Computed values

Co2SO5 (C2) / r²SCAN / largest local magnetic moment (spin contribution): 2.670 μ_B
V2MnO6 (C2/m) / PBEsol (remark: doubtful) / largest local magnetic moment (spin contribution): 3.637 μ_B
grattarolaite (Fe3PO7) (R3m) / LDA (remark: not the ground state) / largest local magnetic moment (spin contribution): 4.160 μ_B [measured: ordered moment 4.14 μB (rhombohedral, for Fe, neutron powder diffraction)]
VFeYO4 (P21/m) / r²SCAN / largest local magnetic moment (spin contribution): 3.680 μ_B